Compound  Space group  Method  r²SCAN energy gap without spin-orbit interaction [eV]  experimental value
CuKS3Ti  P21/m, #11  r²SCAN  0.28  -
BeBi2Fr4  R-3m, #166  r²SCAN  0.63  -
Br5Cs4In  I4, #79  r²SCAN  3.61  -
Ca2OSe  P4/nmm  r²SCAN  2.92  -
K2Ga2As2O7  Imm2  r²SCAN  3.91  -
Br4K2Pd  P4/mmm, #123  r²SCAN  1.37  optical gap 1.82 eV (single crystal, 8 K, optical absorption)
RbS2Y  R-3m, #166  r²SCAN  2.69  RbS2Y (R-3m): band gap 4.04 eV (doped, band edge in photoluminescence excitation)
Sc2S2BrCl  Pmm2  r²SCAN  2.36  -
BaZn2H6  C2/m  r²SCAN  2.56  -
AgSbSe2  C2/c, #15  r²SCAN  0.73  AgSbSe2 (Fm-3m): band gap 0.58 eV (298 K)
Cs3O10S2V  P2/c, #13  r²SCAN  3.46  -
AtBiNa2O6  P21/c, #14  r²SCAN  0.60  -
C8H22N2O7  P21, #4  r²SCAN  5.25  -
C9H15N9OZn  Cc, #9  r²SCAN  4.80  -
NaIrCl4  C2/m  r²SCAN  1.79  -
Cs2LiGaAs2  Ibam  r²SCAN  1.45  -
O3Rb2Si  P21/c, #14  r²SCAN  4.20  -
BiK2ScTe4  P2/m, #10  r²SCAN  1.76  -
C16H21NOTi  P-1, #2  r²SCAN  2.61  -
barite-type CaO4S  -  r²SCAN  6.97  -
AsOScSr  Pmc21, #26  r²SCAN  1.74  -
ordered RbGa0.5Al0.5S2  Fddd, #70  r²SCAN  3.58  -
Ca3S4Sn  P4/mmm, #123  r²SCAN  0.55  -
CuRbSe2Zn  Cmme, #67  r²SCAN  2.23  -
AuF5Pb  C2/c, #15  r²SCAN  1.70  -
AlPS4  I222  r²SCAN  2.78  -
C12H14ClNO2S  P-1  r²SCAN  3.20  -
As2OSr3  Pbam, #55  r²SCAN  0.95  -
Br6K2Na3Rb  C2/m, #12  r²SCAN  4.97  -
B2CaO6Ti  R-3, #148  r²SCAN  3.56  -
C3K2LiN3S3  Pna21, #33  r²SCAN  4.89  -
BO3Y  R-3c, #167  r²SCAN  5.80  -